Computed values

TiCoSn in P6$_3$/mmc, No. 194; AM05; average DOS within approximately ±0.4 eV of the Fermi level: 0.920 states/eV per atom
Pd3Ag in Pm-3m, (111) surface, 9.0 Å film; r2SCAN+SOC; average DOS within approximately ±0.2 eV of the Fermi level: 1.152 states/eV per atom
ZnSiP$_2$ in C2, No. 5; MACE-MPA-0 (machine-learned potential); bulk modulus B: 88 GPa; vs experimental value: ZnSiP2 (I-42d): bulk modulus = 97.5 GPa (powder)
Ta$_3$W, slab model of the (110) surface, about 9 Å thick, with molybdenum in place of the outermost tungsten; DFT-HSE06; calculated energy gap: 0.0 eV
Pb$_4$Cd$_3$SeTe$_6$ in P-1, No. 2, neutral hydrogen in an interstitial position, 28-atom simulation cell; DFT-PBEsol; calculated energy separation between the highest filled and lowest empty states: 0.000 eV
Y$_4$Lu$_4$C$_3$N in C2/m, No. 12; DFT-PBEsol; calculated energy gap: 0.0 eV
ZrS$_3$ in P2$_1$/m, No. 11; HSE06+D3(BJ); calculated widest DOS gap near the Fermi level E$_F$: 1.985 eV; calculated energy separation between the highest filled and lowest empty states: 1.985 eV; vs experimental value: optical gap = 2.2 eV (ZrSe3 type, optical absorption)
ordered CdSe$_{0.8}$Te$_{0.2}$ in I-4, No. 82, (1 0 0)-oriented surface, thickness t = 4.9 Å; DFT-r2SCAN; valence band maximum below the vacuum level: 5.8 eV
Sc$_5$AsSe$_5$ in C2/m, No. 12, (1 0 0)-oriented surface, thickness t = 11.4 Å; HSE12s; workfunction: 3.6 eV
MgScHf, (100) film, about 8 Å thick, with In for the outermost Mg; DFT-HSE06; average DOS within approximately ±0.2 eV of the Fermi level: 0.781 states/eV per atom
RuCoNi in Pmm2, No. 25; DFT-r2SCAN; average DOS within approximately ±0.4 eV of the Fermi level: 1.068 states/eV per atom; spin polarisation near the Fermi level: -37.98 %; largest local magnetic moment (spin contribution): 1.966 μB
CoPd$_3$Se$_6$ in R-3, No. 148; vdW-DF-C09; average DOS within approximately ±0.4 eV of the Fermi level: 0.610 states/eV per atom
Hf$_8$Zr$_3$TiN$_4$ in C2/m, No. 12; PET-MAD-S 1.6 (machine-learned potential); E$_{form}$: -1.0 eV/atom
4H-SiC, silver dopant on a silicon site (site 1 of 2), 25% Ag-doped; DFT-r2SCAN; calculated widest DOS gap near the Fermi level E$_F$: 0.653 eV; calculated energy separation between the highest filled and lowest empty states: 0.000 eV; vs experimental value: undoped SiC (4H, P63mc): band gap = 3.2 eV (indirect)
Sr$_3$P$_2$ in P-3m1, No. 164; DFT-HSE06; calculated energy gap: 1.2 eV
Na3Ba3PBi2 in P-62m, (10-10) surface, 7.2 Å film; DFT-PBEsol; electron affinity (EA): 2.9 eV
NbW$_3$ in Fm-3m, No. 225; DFT-r2SCAN; average volume per atom: 16 A^3/atom
K$_2$HgTe$_2$ in C2/m, No. 12, (1 1 0)-oriented surface, thickness t = 14.6 Å; DFT-HSE06; calculated energy gap: 2.5 eV
V4AgGaC2 in P-6m2, (11-20) surface, 5.8 Å film; DFT-PBEsol; surface energy: 2.9 J/m^2
Nb$_4$AlC$_3$ MAX phase, cadmium dopant on a niobium site (3-fold site), 12.5% Cd-doped; DFT-HSE06; average DOS within approximately ±0.4 eV of the Fermi level: 0.228 states/eV per atom
3R-WS2 in R3m, sheet, 1 layer; evGW0@r2SCAN; calculated energy gap: 3.0 eV; vs experimental value: WS2 (R3m): optical gap = 2.12 eV (nanostructure, 1 layer, 12 K, reflection contrast)
Cu$_2$Sn$_3$, slab model of the (0001) surface, about 8 Å thick, with nickel in place of the outermost copper; DFT-PBEsol; calculated energy gap: 0.0 eV
Mg2Pd8Zn in Cmmm, Cd substituting for Mg, 1 in 6; DFT-r2SCAN; average DOS within approximately ±0.4 eV of the Fermi level: 0.697 states/eV per atom
BaSrPbV2O8 in R3m; WC; calculated energy gap: 3.5 eV
MgRhSb in F-43m, No. 216, (1 1 0)-oriented surface, thickness t = 8.7 Å; DFT-HSE06; workfunction: 4.2 eV
CaNi3Al2 in P6/mmm, neutral Al-on-Ni antisite, 36-atom cell; BEEF-vdW; average DOS within approximately ±0.4 eV of the Fermi level: 0.479 states/eV per atom
MgZr2Ir3 in P4/mmm, Ru substituting for Ir (next to 6 Ir, 4 Mg and 4 Zr), 1 in 12; r2SCAN+rVV10; average DOS within approximately ±0.4 eV of the Fermi level: 0.451 states/eV per atom
Hf$_5$CuSb$_3$ in P6$_3$/mcm, No. 193; HISS; average DOS within approximately ±0.4 eV of the Fermi level: 0.407 states/eV per atom
TiMo5IrAg in Pmm2, neutral Ag vacancy, 32-atom cell; DFT-HSE06; average DOS within approximately ±0.4 eV of the Fermi level: 0.709 states/eV per atom
PbSnSSe in Cm, No. 8, (0 1 0)-oriented surface, thickness t = 4.2 Å; HISS; electron affinity (EA): 3.8 eV
SrClBr in Pm, No. 6, neutral missing chlorine atom (4-fold site), 24-atom simulation cell; N12 (remark: doubtful: the moment doesn't fit the electron count, so bands are partly filled on this k-mesh); total spin moment per cell: 0.576 μB; largest local magnetic moment (spin contribution): 0.019 μB
In5AlAs6 in P-1, neutral In vacancy (site 3 of 3), 36-atom cell; HISS; average DOS within approximately ±0.4 eV of the Fermi level: 0.342 states/eV per atom